Calculations on CrTcSbO₆ [#102] with r²SCAN+U yield a volume per atom of 10.9 Å^3/atom. Calculations on BaU₂TiN₅ [#71] with r²SCAN yield a volume per atom of 14.3 Å^3/atom. With r²SCAN+rVV10, we obtain for TlGa₂F₉ [#150] a volume per atom of 12.2 Å^3/atom. Calculations on Zr₅Ga₄ [#193] with r²SCAN yield a volume per atom of 19.4 Å^3/atom. Calculations on CaHfN₂ [#129] with HSE yield a volume per atom of 15.7 Å^3/atom. With GGA-PBE, we obtain for FeZrOF₅ [#63] a volume per atom of 16.8 Å^3/atom. Calculations on Nb₄CP₃ [#194] with r²SCAN yield a volume per atom of 14.8 Å^3/atom. Calculations on LaMg₂Ni [#63] with GGA-PBE yield a volume per atom of 22.5 Å^3/atom. As measured, LaMg2Ni (Cmcm) has a volume of 22.75 Å³/atom (diffraction).